Compound, Space group, observed, Method, Shear modulus (Hill average) [GPa], Young's modulus (Hill average) [GPa], Elastic constant C11 [GPa], Elastic constant C12 [GPa], Elastic constant C13 [GPa], Elastic constant C33 [GPa]
hexagonal TiB2, -, "shear modulus 241 GPa (ceramic, ultrasonic velocity), Young's modulus 551 GPa (hexagonal, ceramic, hot pressed), C11 690 GPa (single crystal), C12 56.5 GPa (single crystal, 300 K, rectangular parallelepiped resonance), C13 99 GPa (hexagonal), C33 440 GPa (hexagonal, single crystal, 298 K)", SevenNet-l3i5 (machine-learned potential), 179.8, 435.6, 556.1, 154.7, 138.0, 349.2
NaEuGa6, "P4/mmm, tetragonal", -, MACE-MPA-0 (machine-learned potential), 22.00, 55.42, 62.23, 25.58, 28.34, 56.63